Computed values

Crystal, Symmetry, System, observed, Functional, Remark, Result
In3Al2GaN6, "C2/m, #12", -, -, PBEsol, doubtful: it includes the strain energy of another functional's geometry, ΔE_f -0.46 eV per atom
InAl2P2As, "Imm2, #44", "(1 0 0) face, 8.0 Å film", -, PBE, -, E_vac − E_CBM 4.21 eV
Hf3TiC2N2, "R3m, #160", "Va_Hf (q = 0) center (site 3 of 3), 32-atom cell", -, LDA, -, "near-Fermi-level density of states (DOS, window half-width ≈ 0.4 eV) 0.184 states/eV per atom"
Hf2N2S, "P6_3/mmc, #194", "(11-20) face, 5.3 Å film", -, SevenNet-l3i5 (machine-learned potential), -, E_surf 1.13 J/m2
Ta3VO10, "Amm2, #38", -, -, PBE, -, unit cell dimension a 7.093 Å; b-axis length 7.071 Å; unit-cell parameter c 9.359 Å
Li2TaNbO6, "R3, #146", -, -, PET-OMat-S (machine-learned potential), -, atomic volume 10.9 A^3/atom
Sn2TiO4, "P4_2/mbc, #135", "Bi_Ti center, 1 in 4", "undoped Sn2TiO4 (P42/mbc): band gap = 1.5 eV (powder, surface photovoltage spectroscopy)", revTPSS, -, calculated widest band gap in the vicinity of the Fermi level 1.182 eV; calculated ε(lowest unoccupied) − ε(highest occupied) 0.000 eV
HfTaSi2, "R-3m, #166", "(11-20) face, 5.5 Å film", -, PBEsol, -, calculated band gap 0.00 eV
FePdNi2, I4/mmm, -, -, MACE-MPA-0 (machine-learned potential), -, C44 116.1 GPa; Hill-averaged Poisson ratio 0.311; isotropic aggregate V_P 5.582 km s⁻¹; transverse wave speed c_T in a polycrystalline solid 2.921 km s⁻¹; Debye temperature Θ_D from the average sound velocity 420.1 K
WTe2MoO12, P4/mmm, -, -, SCAN, doubtful: it includes the strain energy of another functional's geometry, mixing energy relative to W3MoO12 and Te3MoO12 in the P4/mmm structure -27.92 meV per atom
Ga5P4As, "R3m, #160", "(11-20) face, 7.8 Å film", -, PET-OMAD-S+D3(BJ) (machine-learned potential), -, E_surf 1.11 J/m2
Al4SiO8, "C2/m, #12", "(0 0 1) face, 7.4 Å film", -, LDA, -, E_vac − E_CBM 4.66 eV
ThCr2Si2-type BaPd2As2, -, "(1 0 0) face, 8.9 Å film", -, PET-OMAD-S (machine-learned potential), -, E_surf 0.69 J/m2
Al4P2AsSb, R3m, "(11-20) surface, 6.1 Å film", -, PBE, -, E_surf 0.70 J/m2
KO3Br, "R3m, #160", -, -, r2SCAN+D3(BJ)-ATM, -, reciprocal of the direction-averaged inverse hole effective mass 1.389 mₑ
W2S3Se, Cm, "sheet, 1 layer", -, rev-vdW-DF2, -, cleavage energy E_cl 0.37 J/m2
BaZn2As2, "Pnma, #62", "(0 1 0) face, 6.3 Å film", -, revPBE+D3(BJ), -, ionisation energy 3.91 eV
TiCuAl2, "P4/mmm, #123", "(1 1 0) face, 6.0 Å film", -, PBEsol, -, E_surf 1.62 J/m2
Ag2S, "Cmcm, #63", "(1 0 0) face, 6.9 Å film", -, PBE, -, ionisation energy 5.29 eV
Cr3Si-type Nb3Pt, -, "Ta_Nb center, 1 in 24", -, PBEsol, -, substitutional energy -0.01 eV
SnZrTeSSe2, -, sheet, -, PBEsol, doubtful, vacuum work function 5.54 eV
2H-GaSb, -, "(11-20) face, 8.5 Å film", GaSb (F-43m): ionisation energy = 4.71 eV (photothreshold), LDA, -, ionisation energy 4.96 eV
Mg2CdZnO4, "P3m1, #156", "(11-20) face, 6.7 Å film", -, PBE, -, E_surf 0.92 J/m2
AuIn4, "C2/m, #12", "(1 0 0) face, 9.2 Å film", -, PBEsol, -, "near-Fermi-level density of states (DOS, window half-width ≈ 0.2 eV) 0.435 states/eV per atom"
Cu4Mn2SiGeS8, Pm, -, -, PBE, -, calculated band gap 0.42 eV
BaC2N2S2, "C2/c, #15", "Va_C (q = 0) center, 28-atom cell, from the pure elements", -, r2SCAN, -, ΔE_f 1.94 eV
Ta6GeSi, "Pm-3, #200", "In_Si center, 1 in 4", -, PBEsol, -, "near-Fermi-level density of states (DOS, window half-width ≈ 0.4 eV) 0.903 states/eV per atom"
CsLiSO4, P63, -, -, PBE, -, unit cell dimension a 5.508 Å; unit-cell parameter c 9.043 Å
orthorhombic Mo2C, -, "(0 0 1) face, 7.8 Å film", -, PET-OMAD-S (machine-learned potential), -, E_surf 3.37 J/m2
CdBiO2Cl, P21/m, -, -, PBE+D3(BJ), -, polycrystalline shear modulus in the Voigt-Reuss-Hill approximation 18.71 GPa; Hill-averaged Young's modulus 49.48 GPa; Hill-averaged Poisson ratio 0.322
GeSn3Si2N8, "Pm, #6", -, -, PBE, -, mixing energy relative to GeSi5N8 and GeSn5N8 in the Pm structure 69.65 meV per atom
L12 NiPt3, "Pm-3m, #221", -, -, PBEsol, -, "near-Fermi-level density of states (DOS, window half-width ≈ 0.4 eV) 1.451 states/eV per atom; spin polarization around the Fermi energy -28.71 %; maximum atom-resolved spin moment 0.687 μ_B"